CoTi$_{2}$ (space group I4/mcm)
functional: PBEsol
volume: 14.3 Å³/atom
expt.: CoTi2 (Fd-3m): volume 12.70 Å³/atom (diffraction)

Ir$_{2}$Hf$_{5}$Sb (space group I4/mcm)
functional: r2SCAN
volume: 20.5 Å³/atom

ordered In$_{0.75}$Ga$_{0.25}$N (space group I$\bar{4}$2m)
functional: r2SCAN
volume: 14.4 Å³/atom

V$_{11}$TiB$_{8}$C$_{4}$ (space group Cmmm)
functional: r2SCAN
volume: 9.2 Å³/atom

Ti3Ta5C4 (space group P21)
functional: r2SCAN
volume: 13.5 Å³/atom

Sc$_{3}$P (space group Cmcm)
functional: PBEsol
volume: 19.8 Å³/atom

IrRuEr$_{2}$ (space group P4/mmm)
functional: r2SCAN
volume: 18.9 Å³/atom

Co$_{5}$Fe$_{8}$B$_{2}$ (space group I4$_{1}$/amd)
functional: r2SCAN
volume: 10.6 Å³/atom

NbN (space group I4$_{1}$md)
functional: r2SCAN
volume: 10.9 Å³/atom
expt.: NbN (Fm-3m): volume 10.50 Å³/atom (diffraction)

LaRuSiO (space group P4/nmm)
functional: PBEsol
volume: 17.6 Å³/atom

V$_{5}$Ti$_{3}$C$_{3}$ (space group P4/mmm)
functional: r2SCAN
volume: 12.0 Å³/atom

ScRe2 (space group P63/mmc)
functional: r2SCAN
volume: 17.1 Å³/atom
expt.: volume 17.23 Å³/atom (diffraction)